## MoWP2Cl2 (P3m1)
B3LYP results
computed maximum gap around the Fermi energy: 1.541 eV
computed ε(lowest unoccupied) − ε(highest occupied): 1.541 eV

## Hf2GeSiO8 (I-4), neutral missing Hf atom (site 2 of 2), calculated in a cell of 24 atoms
DFT (PBE) results
computed maximum gap around the Fermi energy: 4.638 eV
computed ε(lowest unoccupied) − ε(highest occupied): 0.000 eV

## BiTeI (P3m1), neutral missing Bi atom, calculated in a cell of 27 atoms
HSE06 hybrid DFT results
computed maximum gap around the Fermi energy: 1.083 eV
computed ε(lowest unoccupied) − ε(highest occupied): 0.445 eV
total magnetization of the cell: 3 μB
maximum local spin moment: 0.499 μB
measured: undoped BiTeI (P3m1): optical gap 0.39 eV (295 K, absorption)

## AlInBN3 (Cm)
BLYP+D3(BJ) results
computed maximum gap around the Fermi energy: 0.991 eV
computed ε(lowest unoccupied) − ε(highest occupied): 0.991 eV

## ordered MoS1.5Se0.5 (P2_1/m), substitutional Te impurity at the Se site, 1 out of 4
HSE06@PBE results
computed maximum gap around the Fermi energy: 1.215 eV
computed ε(lowest unoccupied) − ε(highest occupied): 1.215 eV
measured: MoS1.5Se0.5 (alloy, P63/mmc): optical gap 1.79 eV (1 layer, photoluminescence)

## La2O3 (P6/mmm), substitutional N impurity at the O site, +2% biaxial strain in the (0001) plane, 1/18 doping
r2SCAN meta-GGA results
remark: doubtful
computed maximum gap around the Fermi energy: 1.140 eV
measured: undoped La2O3 (P-3m1): band gap 5.7 eV

## Nb2W2MoS10, Se substituting for S (site 4 of 5) in a sheet, 1 in 20
HSE06 hybrid DFT results
computed maximum gap around the Fermi energy: 1.302 eV
computed ε(lowest unoccupied) − ε(highest occupied): 0.000 eV

## spinel In2MgO4, neutral missing In atom, calculated in a cell of 28 atoms
HSE06 hybrid DFT results
computed maximum gap around the Fermi energy: 1.504 eV
computed ε(lowest unoccupied) − ε(highest occupied): 0.000 eV
maximum local spin moment: 0.439 μB

## ordered WS1.5Se0.5 (P3m1)
HSE03 results
computed maximum gap around the Fermi energy: 1.236 eV
computed ε(lowest unoccupied) − ε(highest occupied): 1.236 eV

## CdP2 (I4122), In substituting for Cd, 1 in 8
r2SCAN meta-GGA results
computed maximum gap around the Fermi energy: 0.707 eV
computed ε(lowest unoccupied) − ε(highest occupied): 0.000 eV
measured: undoped CdP2 (P43212): band gap 2.02 eV (single crystal, 293 K)

## PbZrBa2O6 (P4/mmm), substitutional Sb impurity at the Zr site, 1 out of 4
DFT (PBE) results
computed maximum gap around the Fermi energy: 0.673 eV
computed ε(lowest unoccupied) − ε(highest occupied): 0.000 eV

## SnMg4SiO8 (F-43m)
RPBE results
computed maximum gap around the Fermi energy: 3.392 eV
computed ε(lowest unoccupied) − ε(highest occupied): 3.392 eV

## Mn2Na14O9 (P-3), neutral missing Na atom (site 1 of 3), calculated in a cell of 25 atoms
r2SCAN meta-GGA results
remark: doubtful
computed maximum gap around the Fermi energy: 0.515 eV
computed ε(lowest unoccupied) − ε(highest occupied): 0.000 eV

## O1-NiO2 (P-3m1), substitutional Co impurity at the Ni site, -0.5% biaxial strain in the (0001) plane, 1/9 doping
HSE06 hybrid DFT results
remark: doubtful: the step to a band edge, which was taken from another method's bands, may not hold here
computed maximum gap around the Fermi energy: 2.191 eV
computed ε(lowest unoccupied) − ε(highest occupied): 2.191 eV

## chalcopyrite CuBS2, substitutional Ge impurity at the B site, 1 out of 8
DFT (PBE) results
computed maximum gap around the Fermi energy: 0.882 eV
computed ε(lowest unoccupied) − ε(highest occupied): 0.000 eV
measured: undoped CuBS2 (I-42d): band gap 3.61 eV (powder, UV-Vis diffuse reflectance)

## Zr2TiGeO8 (Pmmm)
DFT (PBEsol) results
computed maximum gap around the Fermi energy: 1.410 eV
computed ε(lowest unoccupied) − ε(highest occupied): 1.410 eV

## CdBaSbF (P4/nmm)
PW91 results
computed maximum gap around the Fermi energy: 0.290 eV
computed ε(lowest unoccupied) − ε(highest occupied): 0.290 eV

## vacancy-ordered double perovskite Rb2TeBr6
HSE06@PBE results
computed maximum gap around the Fermi energy: 2.663 eV
computed ε(lowest unoccupied) − ε(highest occupied): 2.663 eV
measured: optical gap 2.19 eV (optical)

## MgZn4O5 (Cm), neutral Zn vacancy (site 3 of 4), 30-atom cell
r2SCAN+D3(BJ) results
computed maximum gap around the Fermi energy: 1.776 eV
computed ε(lowest unoccupied) − ε(highest occupied): 0.000 eV
measured: Mg0.2Zn0.8O (wurtzite, P63mc): band gap 3.58 eV (film, 300 K, UV-Vis transmittance and reflectance)

## ordered In0.5Al0.5Sb (R3m)
r2SCAN meta-GGA results
computed maximum gap around the Fermi energy: 0.850 eV
computed ε(lowest unoccupied) − ε(highest occupied): 0.850 eV

## YLaGeO5 (Pc), substitutional N impurity at the O site (site 4 of 10), 1 out of 20
DFT (PBE) results
computed maximum gap around the Fermi energy: 2.038 eV
computed ε(lowest unoccupied) − ε(highest occupied): 1.091 eV

## ordered Si0.5Ge2.5N4 (Pm)
PBE0@PBE results
computed maximum gap around the Fermi energy: 4.540 eV
computed ε(lowest unoccupied) − ε(highest occupied): 4.540 eV

## ordered Ge0.2Si0.8 (R-3m)
DFT (PBEsol) results
computed maximum gap around the Fermi energy: 0.426 eV
computed ε(lowest unoccupied) − ε(highest occupied): 0.426 eV
measured: Ge0.2Si0.8 (alloy, amorphous): optical gap 1.62 eV (film, hydrogenated (a-Si1-xGex:H), glow discharge)

## YNbO4 (P21), La substituting for Y, 1 in 4
HSE06@PBE results
computed maximum gap around the Fermi energy: 4.366 eV
computed ε(lowest unoccupied) − ε(highest occupied): 4.366 eV
measured: undoped YNbO4 (C2/c): band gap 4.1 eV (powder, absorption edge and luminescence excitation)